Simulation summary

CSb$_2$Ti$_4$, (001) thin film, about 14 Å thick, orientation given in the ordered crystal's axes, with scandium in place of the outermost titanium by DFT (PBEsol) => DOS near E$_F$ (about ±0.2 eV) 0.759 states/eV per atom
(110)-oriented Au$_2$SnSr$_3$ surface [#123], 10.7 Å thick film by r2SCAN meta-GGA => surface energy per unit area 0.6 J m-2
Ca$_4$GeSnTe$_6$ [#12] by DFT-LDA => E$_{form}$ -1.2 eV atom⁻¹
Ca2CuNiSi4 [Imm2] by DFT (PBEsol) => K$_0$ 83 GPa
CdSTe$_2$Zn$_2$ [#44] by r2SCAN meta-GGA => E$_{form}$ -0.6 eV atom⁻¹
InGaZnO4 [R3m], Be substituting for Ga, 1 in 4 by r2SCAN+D3(BJ) => computed maximum bandgap in the neighbourhood of the Fermi energy 1.675 eV, computed energy of the lowest unoccupied state relative to the highest occupied state 0.198 eV; vs lab value: undoped InGaZnO4 (R-3m): band gap 3.27 eV (powder, optical gap)
HfLa$_2$O$_5$ [#63], point defect Y$_{La}$, 1/8 substitution by HSE06 hybrid DFT => substitution energy E$_{sub}$ -0.4 eV
C$_2$CrTaV [#160] by DFT (PBEsol) (remark: without LO-TO splitting) => highest phonon wavenumber at q = 0 (without LO–TO splitting) 678 cm⁻¹
GaHf$_5$Zn$_2$ [#139] by DFT (PBEsol) (remark: doubtful: it relaxed to a cell whose proportions differ from the given one's by over 8%) => computed bandgap 0.0 eV
Pd$_2$S$_2$SeTe [#1] by MS-PBEl => DOS near E$_F$ (about ±0.4 eV) 0.191 states/eV per atom
Nb$_5$Te$_4$ [#87], point defect Ge$_{Nb}$ (12-fold site), 1/15 substitution by r2SCAN meta-GGA (remark: doubtful: the cells may differ in a second way, such as a distortion that only some of them made, so their differences needn't come from the stated change) => substitution energy E$_{sub}$ -0.7 eV
BNbPt [#63], point defect V$_{Nb}$[0], calculated in a cell of 30 atoms by r2SCAN meta-GGA => DOS near E$_F$ (about ±0.4 eV) 0.440 states/eV per atom